{"formula": "L12 Ni3Mn", "xc": "the RPA on formation and cohesion (on r2SCAN's orbitals)", "atomisation energy per atom within the random phase approximation (RPA) [eV/atom]": 3.98}
{"formula": "ordered Ba0.2Sr0.8O", "sg": "C2/m, No. 12", "xc": "the RPA on formation and cohesion (on r2SCAN's orbitals)", "atomisation energy per atom within the random phase approximation (RPA) [eV/atom]": 4.99, "RPA energy of formation ΔE_f [eV/atom]": -2.97}
{"formula": "In8IrCa2", "sg": "P4/mmm, No. 123", "xc": "the RPA on formation and cohesion (on r2SCAN's orbitals)", "atomisation energy per atom within the random phase approximation (RPA) [eV/atom]": 3.06}
{"formula": "orthorhombic sodium perchlorate", "xc": "the RPA on formation and cohesion (on r2SCAN's orbitals)", "atomisation energy per atom within the random phase approximation (RPA) [eV/atom]": 2.57, "RPA energy of formation ΔE_f [eV/atom]": -0.57, "experimental value": "cohesive energy = 2.818 eV per atom, formation enthalpy = -383.3 kJ/mol (298 K)"}
{"formula": "Au4PdMg", "sg": "C2/m, No. 12", "xc": "the RPA on formation and cohesion (on r2SCAN's orbitals)", "atomisation energy per atom within the random phase approximation (RPA) [eV/atom]": 3.34, "RPA energy of formation ΔE_f [eV/atom]": -0.32}
{"formula": "NiAs-type scandium monotelluride", "xc": "the RPA on formation and cohesion (on r2SCAN's orbitals)", "atomisation energy per atom within the random phase approximation (RPA) [eV/atom]": 4.36, "RPA energy of formation ΔE_f [eV/atom]": -1.29}
{"formula": "LiBeP", "sg": "P4/nmm", "xc": "the RPA on formation and cohesion (on r2SCAN's orbitals)", "atomisation energy per atom within the random phase approximation (RPA) [eV/atom]": 3.35, "RPA energy of formation ΔE_f [eV/atom]": -0.69}
{"formula": "LiAlAs2O7", "sg": "C2", "xc": "the RPA on formation and cohesion (on r2SCAN's orbitals)", "atomisation energy per atom within the random phase approximation (RPA) [eV/atom]": 4.59, "RPA energy of formation ΔE_f [eV/atom]": -2.09}
{"formula": "PdMg2Sr", "sg": "Cmcm, No. 63", "xc": "the RPA on formation and cohesion (on r2SCAN's orbitals)", "atomisation energy per atom within the random phase approximation (RPA) [eV/atom]": 2.41, "RPA energy of formation ΔE_f [eV/atom]": -0.45}
{"formula": "cadmium metagermanate ilmenite", "xc": "the RPA on formation and cohesion (on r2SCAN's orbitals)", "atomisation energy per atom within the random phase approximation (RPA) [eV/atom]": 4.12, "RPA energy of formation ΔE_f [eV/atom]": -1.67}
{"formula": "dihafnium sulfide", "sg": "P63/mmc, No. 194", "xc": "the RPA on formation and cohesion (on r2SCAN's orbitals)", "atomisation energy per atom within the random phase approximation (RPA) [eV/atom]": 6.27, "RPA energy of formation ΔE_f [eV/atom]": -1.13}
{"formula": "Sr2FeO4", "sg": "I4/mmm", "xc": "the RPA on formation and cohesion (on r2SCAN's orbitals)", "atomisation energy per atom within the random phase approximation (RPA) [eV/atom]": 4.96, "RPA energy of formation ΔE_f [eV/atom]": -2.514}
{"formula": "ZnCo2Zr2", "sg": "Immm, No. 71", "xc": "the RPA on formation and cohesion (on r2SCAN's orbitals)", "atomisation energy per atom within the random phase approximation (RPA) [eV/atom]": 4.58}
{"formula": "ordered CdTe0.2S0.8", "sg": "I-4m2, No. 119", "xc": "the RPA on formation and cohesion (on r2SCAN's orbitals)", "atomisation energy per atom within the random phase approximation (RPA) [eV/atom]": 2.52, "RPA energy of formation ΔE_f [eV/atom]": -0.70}
{"formula": "strontium trisulfide", "sg": "Aea2, No. 41", "xc": "the RPA on formation and cohesion (on r2SCAN's orbitals)", "atomisation energy per atom within the random phase approximation (RPA) [eV/atom]": 3.65, "RPA energy of formation ΔE_f [eV/atom]": -1.22}
{"formula": "Ga2Co3", "sg": "P4/mmm, No. 123", "xc": "the RPA on formation and cohesion (on r2SCAN's orbitals)", "atomisation energy per atom within the random phase approximation (RPA) [eV/atom]": 3.79}
{"formula": "Nb4SrO6", "sg": "P4/mmm, No. 123", "xc": "the RPA on formation and cohesion (on r2SCAN's orbitals)", "atomisation energy per atom within the random phase approximation (RPA) [eV/atom]": 6.58, "RPA energy of formation ΔE_f [eV/atom]": -2.57}
{"formula": "matlockite-type strontium fluoride chloride", "xc": "the RPA on formation and cohesion (on r2SCAN's orbitals)", "atomisation energy per atom within the random phase approximation (RPA) [eV/atom]": 4.72, "RPA energy of formation ΔE_f [eV/atom]": -3.58}
{"formula": "Zr3Te4", "sg": "Cmmm, No. 65", "xc": "the RPA on formation and cohesion (on r2SCAN's orbitals)", "atomisation energy per atom within the random phase approximation (RPA) [eV/atom]": 4.73}
{"formula": "defect chalcopyrite zinc gallium selenide", "xc": "the RPA on formation and cohesion (on r2SCAN's orbitals)", "atomisation energy per atom within the random phase approximation (RPA) [eV/atom]": 3.09, "RPA energy of formation ΔE_f [eV/atom]": -0.80}
{"formula": "hexagonal GaNiMn", "sg": "P63/mmc, No. 194", "xc": "the RPA on formation and cohesion (on r2SCAN's orbitals)", "atomisation energy per atom within the random phase approximation (RPA) [eV/atom]": 3.50}
{"formula": "PdCr3N", "sg": "P-4m2, No. 115", "xc": "the RPA on formation and cohesion (on r2SCAN's orbitals)", "atomisation energy per atom within the random phase approximation (RPA) [eV/atom]": 4.15, "RPA energy of formation ΔE_f [eV/atom]": -0.306}
{"formula": "NiMg2Sc2", "sg": "I4/mmm, No. 139", "xc": "the RPA on formation and cohesion (on r2SCAN's orbitals)", "atomisation energy per atom within the random phase approximation (RPA) [eV/atom]": 3.20, "RPA energy of formation ΔE_f [eV/atom]": -0.23}
{"formula": "Nb3Ti2B6", "sg": "Cmmm, No. 65", "xc": "the RPA on formation and cohesion (on r2SCAN's orbitals)", "atomisation energy per atom within the random phase approximation (RPA) [eV/atom]": 6.67}
{"formula": "SrB4O7", "sg": "Pmn21", "xc": "the RPA on formation and cohesion (on r2SCAN's orbitals)", "atomisation energy per atom within the random phase approximation (RPA) [eV/atom]": 6.30, "RPA energy of formation ΔE_f [eV/atom]": -2.88, "experimental value": "formation enthalpy = -3332.6 kJ/mol (orthorhombic, 298 K)"}
{"formula": "magnesia", "sg": "Fm-3m, No. 225", "xc": "the RPA on formation and cohesion (on r2SCAN's orbitals)", "atomisation energy per atom within the random phase approximation (RPA) [eV/atom]": 4.99, "RPA energy of formation ΔE_f [eV/atom]": -3.07, "experimental value": "cohesive energy = 998.5 kJ/mol (standard enthalpy of atomisation), formation enthalpy = -601.7 kJ/mol (298 K, Kubaschewski thermochemical tables)"}
{"formula": "AlVO4-type AlPO4", "sg": "P-1", "xc": "the RPA on formation and cohesion (on r2SCAN's orbitals)", "atomisation energy per atom within the random phase approximation (RPA) [eV/atom]": 5.58, "RPA energy of formation ΔE_f [eV/atom]": -2.85, "experimental value": "AlPO4 (phase not stated): formation enthalpy = -1733.8 kJ/mol (single crystal, 298 K)"}
{"formula": "Mn7Fe", "sg": "Fm-3m", "xc": "the RPA on formation and cohesion (on r2SCAN's orbitals)", "atomisation energy per atom within the random phase approximation (RPA) [eV/atom]": 2.62}
{"formula": "ZnZr2C", "sg": "Cmcm, No. 63", "xc": "the RPA on formation and cohesion (on r2SCAN's orbitals)", "atomisation energy per atom within the random phase approximation (RPA) [eV/atom]": 5.70}
{"formula": "SrPd2Ge2", "sg": "I4/mmm", "xc": "the RPA on formation and cohesion (on r2SCAN's orbitals)", "atomisation energy per atom within the random phase approximation (RPA) [eV/atom]": 3.98, "RPA energy of formation ΔE_f [eV/atom]": -0.696}
{"formula": "BaSeF", "sg": "C2/m, No. 12", "xc": "the RPA on formation and cohesion (on r2SCAN's orbitals)", "atomisation energy per atom within the random phase approximation (RPA) [eV/atom]": 4.52, "RPA energy of formation ΔE_f [eV/atom]": -2.89}
{"formula": "beta-Ga2O3", "sg": "C2/m", "xc": "the RPA on formation and cohesion (on r2SCAN's orbitals)", "atomisation energy per atom within the random phase approximation (RPA) [eV/atom]": 4.71, "RPA energy of formation ΔE_f [eV/atom]": -2.15, "experimental value": "cohesive energy = 4.94 eV per atom (heats of formation), formation enthalpy = -1089.1 kJ/mol (monoclinic, 298 K)"}